DFT results

1. gamma-triphosphorus pentanitride: WC volume 9 Å³/atom; vs experiment: volume 9.25 Å³/atom (diffraction)
2. A15 Nb3Pt [Pm-3n], biaxial ε_∥ = -1%, (001) plane: DFT (PBEsol) volume 17 Å³/atom; vs experiment: unstrained Nb3Pt (Pm-3n): volume 17.16 Å³/atom (diffraction)
3. hexagonal GST-147 [P-3m1], under uniaxial strain of +1% in the [0001] direction: DFT-LDA volume 30 Å³/atom
4. β-indium monoselenide [P63/mmc]: rev-vdW-DF2 volume 30 Å³/atom
5. CuAu-ordered GaAs0.5P0.5, biaxial ε_∥ = +1%, (001) plane: DFT (PBE) volume 22 Å³/atom
6. gallium aluminum phosphide Ga2AlP3 [P3m1], under uniaxial strain of -2% in the [0001] direction: GFN1-xTB (tight binding) volume 22 Å³/atom
7. ilmenite-type MnSnO3 [R-3], +3% biaxial strain in the (0001) plane: MACE-MPA-0 (machine-learned potential) volume 13 Å³/atom; vs experiment: unstrained MnSnO3 (R-3): volume 12.02 Å³/atom (diffraction)
8. nickel orthosilicate [Fd-3m], ↑↓↑↓ spin stacking of (001) planes: DFT (PBE) volume 10 Å³/atom; vs experiment: Ni2SiO4 (Fd-3m): volume 9.30 Å³/atom (296 K, diffraction)
9. face-centered cubic cobalt: DFT (PBE) volume 11 Å³/atom; vs experiment: volume 11.13 Å³/atom (291 K, diffraction)
10. scandium gallium oxide ScGaO3 [P63/mmc], biaxial ε_∥ = +2.4%, (11-20) plane: PET-OMat-S (machine-learned potential) volume 12 Å³/atom
11. InAl2P2As [P3m1]: PET-MAD-S 1.6 (machine-learned potential) volume 23 Å³/atom
12. 2H-silicon carbide, input structure: wurtzite (B4): DFT-LDA volume 10 Å³/atom; vs experiment: volume 10.34 Å³/atom (diffraction)